{"formula": "LaYTe₂F₂", "sg": "P2/m, No. 10", "xc": "PBEsol", "average volume per atom [Å³/atom]": 25.6}
{"formula": "Ba₂FeAgO₆", "sg": "Fm-3m, No. 225", "xc": "HSE06", "remark": "not the ground state", "theoretical Eg [eV]": 0.00}
{"formula": "Au₆TaNbS₈", "sg": "P-4m2, No. 115", "xc": "r2SCAN", "conduction-band effective mass [m_e]": 0.24}
{"formula": "Sc₂Ni₂Si", "sg": "Immm, No. 71", "case": "-1.5% biaxial strain in the (001) plane", "xc": "PBEsol", "remark": "without LO-TO splitting", "top zone-centre optical mode [cm⁻¹]": 420}
{"formula": "Na2LaBiTe4", "sg": "P2/m", "xc": "PET-MAD-S 1.6 (machine-learned potential)", "formation energy [eV atom⁻¹]": -1.16}
{"formula": "CsLaTe₂O₈", "sg": "P-3m1, No. 164", "xc": "PBEsol", "formation energy [eV atom⁻¹]": -1.59}
{"formula": "Sr₂Cd₄AlInSi₂", "sg": "C2, No. 5", "case": "at 0.5 GPa", "xc": "OFR2", "average volume per atom [Å³/atom]": 23.1}
{"formula": "Pb₄HgS₃Se₂", "sg": "R3m, No. 160", "xc": "PBEsol", "formation energy [eV atom⁻¹]": -0.45}
{"formula": "CuInTe2", "sg": "I-42d", "xc": "SCAN+rVV10", "average volume per atom [Å³/atom]": 29.5, "experiment": "volume = 29.33 Å³/atom (diffraction)"}
{"formula": "SrNiF₆", "sg": "R-3m, No. 166", "case": "-4.5% biaxial strain in the (11-20) plane, other dimensions held", "xc": "PBEsol", "softest optical mode frequency at q = 0 (negative if unstable) [cm⁻¹]": -78.93, "one-third of the trace of the high-frequency dielectric tensor": 3.649, "mean long-wavelength refractive index": 1.910}
{"formula": "Lu₂CuAu", "sg": "Fm-3m, No. 225", "xc": "vdW-DF-C09", "remark": "without LO-TO splitting", "top zone-centre optical mode [cm⁻¹]": 125}
{"formula": "Ti3Mo", "sg": "Cmcm", "xc": "PET-OMAD-S (machine-learned potential)", "softest optical mode frequency at q = 0 (negative if unstable) [cm⁻¹]": 66.14}
{"formula": "MgCoNi₂C", "sg": "P4/mmm, No. 123", "xc": "LDA", "remark": "doubtful: it includes the strain energy of another functional's geometry", "formation energy [eV atom⁻¹]": -0.16}
{"formula": "TaCrC", "sg": "P3m1, No. 156", "case": "+1.5% biaxial strain in the (11-20) plane", "xc": "r2SCAN+SOC", "theoretical Eg [eV]": 0.00}
{"formula": "TlIn3H4O4", "sg": "P1", "xc": "HSE06+D3(BJ)", "theoretical Eg [eV]": 0.92}
{"formula": "YPd₂Cd", "sg": "P6₃/mmc, No. 194", "case": "at 9 GPa", "xc": "PBEsol", "average volume per atom [Å³/atom]": 18.2}